First-principles data

Task: estimate the DFT (r2SCAN) result for MnFe2Si (No. 225).
Answer: maximum atomic magnetic moment μ_max 2.76 μ_B, μ0M 0.00 T, modulus of the electron spin polarization P(EF) 0.0 % and E(lowest non-FM order) − E(FM) -50 meV per magnetic atom
Measurements on it find a saturation moment per atom of 0.55 μB (polycrystal, 3 K, vibrating sample magnetometry).

Task: estimate the DFT (r2SCAN) result for RhSr2LiH6 (No. 225).
Answer: maximum atomic magnetic moment μ_max 0.51 μ_B, μ0M 0.00 T, modulus of the electron spin polarization P(EF) 0.0 % and E(lowest non-FM order) − E(FM) -30.5 meV per magnetic atom

Q: What does DFT (r2SCAN) give for CoMg2H6 (No. 225) (remark: the magnetic order is undecided)?
A: The maximum atomic magnetic moment μ_max is 0.41 μ_B, the μ0M is 0.11 T, the modulus of the electron spin polarization P(EF) is 11 % and the E(lowest non-FM order) − E(FM) is 2 meV per magnetic atom.

Q: What does r2SCAN+rVV10 give for BaLaCrS4 (I4mm)?
A: The maximum atomic magnetic moment μ_max is 2.61 μ_B, the μ0M is 0.00 T and the E(lowest non-FM order) − E(FM) is -41 meV per magnetic atom.

Task: estimate the DFT (r2SCAN) result for InMnCuSe2 (No. 8).
Answer: maximum atomic magnetic moment μ_max 4.05 μ_B, μ0M 0.00 T and E(lowest non-FM order) − E(FM) -142 meV per magnetic atom

Q: What does DFT (r2SCAN) give for NaMnSb (P4/nmm)?
A: The maximum atomic magnetic moment μ_max is 4.16 μ_B, the μ0M is 0.00 T and the E(lowest non-FM order) − E(FM) is -330 meV per magnetic atom.
Measurements on it find an ordered moment of 4.08 μB (powder, for Mn, 24 K, neutron diffraction).

Task: estimate the DFT (r2SCAN) result for CoScP (No. 62).
Answer: maximum atomic magnetic moment μ_max 0.99 μ_B, μ0M 0.25 T, modulus of the electron spin polarization P(EF) 13 % and E(lowest non-FM order) − E(FM) 29 meV per magnetic atom

Task: estimate the r2SCAN+rVV10 result for AuVTi2 (No. 131).
Answer: maximum atomic magnetic moment μ_max 1.59 μ_B, μ0M 0.00 T, modulus of the electron spin polarization P(EF) 0.0 % and E(lowest non-FM order) − E(FM) -131 meV per magnetic atom